Q: What does PET-OMAD-S (machine-learned potential) give for the Mg-La-Rh-Ga compound MgLa2Rh3Ga4 (P-4m2, #115)?
A: The V/N is 19 A^3/atom.

Q: What does r2SCAN+D3(BJ) give for the palladium zirconium arsenide PdZrAs2 (P4/nmm, #129)?
A: The V/N is 17 A^3/atom.

Q: What does DFT (LDA) give for Y4InSe2S (I4/mmm, #139)?
A: The V/N is 23 A^3/atom.

Q: What does SevenNet-0 (machine-learned potential) give for monoclinic Ag2CO3?
A: The V/N is 14 A^3/atom.
As measured, it has a volume of 12.57 Å³/atom (diffraction).

Q: What does DFT (r2SCAN) give for SrEuAu2Zn4Ge2 (Amm2, #38)?
A: The V/N is 20 A^3/atom.

Q: What does DFT (r2SCAN) give for the Ba-Ir-Pd-In compound Ba2IrPdIn4 (Amm2, #38)?
A: The V/N is 27 A^3/atom.

Task: estimate the DFT (LDA) result for Co11Si5 (Pm-3m).
Answer: V/N 10 A^3/atom

Task: estimate the r2SCAN+rVV10 result for the hafnium iron palladium antimonide Hf2FePdSb2 (I-42d, #122).
Answer: V/N 20 A^3/atom

Task: estimate the DFT (r2SCAN) result for TaMo2C2 (P4/mbm).
Answer: V/N 11 A^3/atom

Q: What does DFT (PBEsol) give for the Ti-In compound Ti8In (I4/mmm, #139)?
A: The V/N is 17 A^3/atom.

Q: What does DFT (LDA) give for BiAsS3 (Pnma, #62)?
A: The V/N is 22 A^3/atom.

Q: What does hybrid DFT (HSE06) give for wurtzite AlAs (P63mc, #186)?
A: The V/N is 23 A^3/atom.
Experimentally, AlAs (F-43m) has a volume of 22.67 Å³/atom (diffraction).

Q: What does SevenNet-l3i5 (machine-learned potential) give for the platinum telluride PtTe5 (P2/m, #10)?
A: The V/N is 30 A^3/atom.

Q: What does DFT (r2SCAN) give for Ca3Ag6Sn5Si (Fmm2)?
A: The V/N is 24 A^3/atom.

Task: estimate the DFT (PBEsol) result for the strontium scandium silver telluride SrScAgTe3 (Cmcm, #63).
Answer: V/N 28 A^3/atom

Task: estimate the HSEsol result for the Y-In-Ga-Al compound Y4InGa3Al8 (I4/mmm, #139).
Answer: V/N 19 A^3/atom

Q: What does DFT (r2SCAN) give for Pb2ClF5 (I4mm)?
A: The V/N is 24 A^3/atom.

Task: estimate the DFT (PBEsol) result for CaLaAsSe (R3m, #160).
Answer: V/N 27 A^3/atom

Task: estimate the DFT (PBEsol) result for the titanium vanadium nitride TiVN (Cmmm, #65).
Answer: V/N 11 A^3/atom

Task: estimate the DFT (PBEsol) result for the V-Cu-Ru compound VCu4Ru4 (I4/mmm, #139).
Answer: V/N 12 A^3/atom

Q: What does DFT (r2SCAN) give for Mg2TeSe (P4/mmm)?
A: The V/N is 23 A^3/atom.

Q: What does HSE12 give for the zirconium hafnium selenide ZrHf2Se (Cmcm, #63)?
A: The V/N is 20 A^3/atom.

Task: estimate the DFT (PBEsol) result for Zn6S5Se (C2, #5).
Answer: V/N 20 A^3/atom

Q: What does DFT (PBEsol) give for the titanium indium aluminum nitride TiIn3Al4N8 (P3m1, #156)?
A: The V/N is 13 A^3/atom.

Q: What does DFT (r2SCAN) give for Sc2Zn (Pnma)?
A: The V/N is 21 A^3/atom.

Task: estimate the DFT (PBEsol) result for Ba3SrCd4Sb4Br4 (Pm, #6).
Answer: V/N 33 A^3/atom

Q: What does DFT (r2SCAN) give for MgPb3S2Se2 (R-3m)?
A: The V/N is 26 A^3/atom.

Q: What does PET-OMat-S (machine-learned potential) give for the Ir-Ru compound IrRu8 (I4/mmm, #139)?
A: The V/N is 14 A^3/atom.

Task: estimate the PET-OMat-S (machine-learned potential) result for the niobium platinum germanide NbPtGe (Pnma, #62).
Answer: V/N 16 A^3/atom

Task: estimate the PET-OMAD-S (machine-learned potential) result for the Zr-Ru compound Zr4Ru (R-3m, #166).
Answer: V/N 20 A^3/atom

Task: estimate the DFT (PBEsol) result for the Au-Sn-Bi compound Au2SnBi2 (P21/m, #11).
Answer: V/N 26 A^3/atom

Task: estimate the PET-OMAD-S (machine-learned potential) result for Al3In3P2As3Sb (Pmm2, #25).
Answer: V/N 25 A^3/atom